First-principles data

We ran PET-OMat-S (machine-learned potential) on K<sub>4</sub>PtPd [R-3m, No. 166] and found that its elastic stiffness coefficient c<sub>44</sub> is 6.45 GPa, its Hill-averaged Poisson ratio is 0.333, its isotropic aggregate V<sub>P</sub> is 2.443 km/s, its transverse sound velocity v<sub>t</sub> of the polycrystalline aggregate is 1.222 km/s and its Θ<sub>D</sub> (elastic) is 120.4 K. We ran PBE+D3(BJ) on Cl [Fmmm] (at 2 GPa) and found that its average volume per atom is 22.1 Å³ per atom. Experimentally, Cl (Cmce) at ambient pressure has a volume of 27.53 Å³/atom (22 K, diffraction). When indium monoiodide (InI) [Cmcm, No. 63] is calculated with DFT (PBEsol), the average electron effective mass is 0.18 m_0. We ran r2SCAN meta-GGA on Ba<sub>3</sub>P [P6<sub>3</sub>/mcm, No. 193] (under 4 GPa) and found that its average volume per atom is 37.6 Å³ per atom. When SnSiO<sub>4</sub> [P2, No. 3] is calculated with HSE06@PBE, the calculated band gap E<sub>g</sub> is 4.57 eV. When 4H-carborundum [P6<sub>3</sub>mc, No. 186] ((0001)-plane biaxial strain: +1.5%) is calculated with DFT (PBE), the calculated band gap E<sub>g</sub> is 2.18 eV. Experiment gives unstrained SiC (4H, P63mc) a band gap of 3.26 eV (below 5 K). When GaAl<sub>2</sub>P<sub>3</sub> [P3m1, No. 156] ((11-20)-plane biaxial strain: -1.5%) is calculated with GW (G₀W₀@LDA), the calculated direct band gap is 2.917 eV. We ran DFT-LDA on Ca3Al [Fm-3m] and found that its elastic stiffness coefficient c<sub>44</sub> is 26.42 GPa, its Hill-averaged Poisson ratio is 0.269, its isotropic aggregate V<sub>P</sub> is 4.877 km/s, its transverse sound velocity v<sub>t</sub> of the polycrystalline aggregate is 2.740 km/s and its Θ<sub>D</sub> (elastic) is 293.8 K. We ran DFT (PBE) on Ir<sub>2</sub>CoAl<sub>3</sub> [C2/m, No. 12] (under uniaxial strain of +1.2% in the [010] direction) (remark: doubtful) and found that its near-Fermi-level density of states (DOS, window half-width ≈ 0.4 eV) is 0.338 states/eV per atom and its spin polarization around the Fermi energy is 8.47 %. We ran RPBE on rhombohedral barium metatitanate and found that its static dielectric constant is 27.0. As measured, it has a static permittivity of 500 (trigonal perovskite, 173 to 203 K, approximate, below 100 MHz). When Co<sub>2</sub>SSb<sub>2</sub>O [Pm, No. 6] ((010)-plane biaxial strain: -0.75%) is calculated with PET-OMAD-S (machine-learned potential), the strain energy E<sub>s</sub> is 1.167 meV atom⁻¹ and the mean biaxial stress (tension positive) is -1.609 GPa. We ran DFT (PBEsol) on WC-type NbN [P-6m2] (+1% uniaxial strain along [0001]) and found that its average volume per atom is 10.7 Å³ per atom. In experiments on unstrained NbN (P-6m2), the volume is 10.44 Å³/atom (diffraction). We ran SevenNet-0 (machine-learned potential) on Co<sub>4</sub>HfZrSi<sub>4</sub> [C2/m, No. 12] and found that its bulk modulus K is 174 GPa. We ran DFT (PBE) on lithium fluoride (LiF) (under uniaxial strain of +0.5% in the [001] direction) and found that its theoretical density is 2.570 g/cc, its ⟨d<sub>NN</sub>⟩ is 2.027 angstrom, its min. Li–1NN distance is 2.027 angstrom, its longest Li–X distance (X = first-shell neighbor) is 2.040 angstrom and its strain averaged over the two transverse directions is -0.142 %. Experiment gives unstrained LiF (Fm-3m) a density of 2.63 g/cm³ (theoretical density). When Sc<sub>2</sub>Ge<sub>2</sub>O<sub>5</sub> [P-3m1, No. 164] is calculated with PBEsol0, the calculated direct band gap is 2.426 eV. When SrTiO3 [P3m1] is calculated with DFT (PBE), the average volume per atom is 12.8 Å³ per atom. When SrTiO3 (Pm-3m) is measured, the volume is 11.85 Å³/atom (diffraction). We ran SevenNet-0 (machine-learned potential) on Mg<sub>2</sub>ZnO<sub>3</sub> [I4/mmm, No. 139] (ε = +1.6% along [100], all other strain components zero) (remark: without LO-TO splitting) and found that its top zone-centre optical mode is 548 1/cm. We ran DFT (PBEsol) on Ga5BN4P2 [P3m1] and found that its near-Fermi-level density of states (DOS, window half-width ≈ 0.4 eV) is 0.066 states/eV per atom. When In<sub>4</sub>Se<sub>3</sub>S [P3m1, No. 156] is calculated with DFT-LDA, the G<sub>Hill</sub> is 16.14 GPa, the isotropic Young's modulus in the Voigt–Reuss–Hill (VRH) scheme is 41.20 GPa, the elastic stiffness coefficient c<sub>11</sub> is 74.10 GPa, the elastic stiffness coefficient c<sub>12</sub> is 26.11 GPa and the elastic stiffness coefficient c<sub>13</sub> is 15.75 GPa. When AlBNP [P3m1, No. 156] is calculated with HSE06@PBE, the calculated band gap E<sub>g</sub> is 2.06 eV. We ran DFT (PBEsol) on LiGa<sub>2</sub>As<sub>2</sub> [Cmmm, No. 65] (remark: doubtful) and found that its near-Fermi-level density of states (DOS, window half-width ≈ 0.2 eV) is 0.411 states/eV per atom. We ran PET-OMat-S (machine-learned potential) on W<sub>2</sub>MoSi<sub>6</sub> [C222, No. 21] and found that its ΔH<sub>f</sub> is -0.33 eV/atom. We ran DFT (PBE) on ZrTiTa<sub>2</sub>Si<sub>2</sub> [Amm2, No. 38] and found that its calculated band gap E<sub>g</sub> is 0.00 eV. When Sc<sub>2</sub>Se<sub>2</sub>Te [I-4m2, No. 119] is calculated with MS2 (remark: doubtful), the average electron effective mass is 0.20 m_0.